Simulation summary

According to HISS+SOC, hexagonal Mo4SiC2P (P-6m2) has a density of states N(E) averaged over approximately EF ± 0.2 eV of 0.472 states/eV per atom.
According to HSE06, tetragonal Zn6AuPdIr4 (I4/mmm) (uniaxial strain ∥ [001]: -1%) has a calculated bandgap energy of 0.0 eV.
Measurements on K2SO4 (Pnma) find a volume of 15.50 Å³/atom (diffraction). According to PBEsol, tetragonal K2SO4 (I4/mmm) has a volume of 13 Å^3/atom.
At the PBEsol level, orthorhombic Cd2Pt (Cmcm) shows an incompressibility of 127 GPa.
According to SevenNet-l3i5 (machine-learned potential), cubic AlGaPdNi (F-43m) has a shear modulus (VRH average) of 9.85 GPa, a VRH Young's modulus of 28.88 GPa, a single-crystal elastic constant C11 of 141.9 GPa, a single-crystal elastic constant C12 of 141.0 GPa, a single-crystal elastic constant C44 of 30.67 GPa and a Hill-averaged Poisson ratio of 0.466.
At the r²SCAN+D3(BJ)-ATM level, rhombohedral Sn2Mg3Se5 (R-3m) shows a volume of 23 Å^3/atom.
At the PBEsol level, tetragonal CaAg2O4 (I41/a) shows a volume of 12 Å^3/atom.
According to optB88-vdW, trigonal Ag2TeI6 (P-31m) has a volume of 36 Å^3/atom.